Simulation summary

With LAK, we obtain for Co2P2O7 (space group P21/c) a magnetization M of 0.55 μB/atom.
Calculations on Fe3Sn (space group Pm-3n) with LAK yield a magnetization M of 2.06 μB/atom. Experimentally, Fe3Sn (P63/mmc) has a saturation moment per atom of 1.7 μB (single crystal, 2 K, SQUID magnetometry).
With r2SCAN meta-GGA, we obtain for RuAgF6 (space group R-3) (uniaxial strain ∥ [0001]: -2.4%) a magnetization M of 0.38 μB/atom.
Calculations on CmPt2 (space group Fd-3m) (under 12 GPa pressure) with N12 yield a magnetization M of 2.29 μB/atom.
Calculations on Y2FeAu (space group P4/mmm) (-1.5% biaxial strain in the (001) plane) with LDA+SOC (remark: doubtful) yield a magnetization M of 0.00 μB/atom.
Calculations on InMnGaCl6 (space group P312) (magnetic moments reversed on every other (10-11) plane) with r2SCAN meta-GGA yield a magnetization M of 0.00 μB/atom.
With HSE06 hybrid DFT, we obtain for D03 Fe3Si (uniaxial strain ∥ [111]: -1.5%) a magnetization M of 2.02 μB/atom. In the lab, unstrained Fe3Si (Fm-3m) shows a saturation moment per atom of 1.2 μB (saturation magnetization).
With DFT (PBEsol), we obtain for Mn2NbS4 (space group C2/m) a magnetization M of 0.64 μB/atom.
With DFT-LDA, we obtain for L10 MnGa (space group P4/mmm) (remark: not the ground state) a magnetization M of 0.00 μB/atom.
With optB88-vdW, we obtain for Nb4Mn4Ru4Al3Ga (space group P-43m) a magnetization M of 0.23 μB/atom.
Calculations on CrSn (space group P212121) with TM yield a magnetization M of 0.00 μB/atom.
Calculations on NaPuCO5 (space group P63/mmc) (biaxially strained by +3.6% in the (11-20) plane) with DFT (PBEsol) yield a magnetization M of 0.38 μB/atom.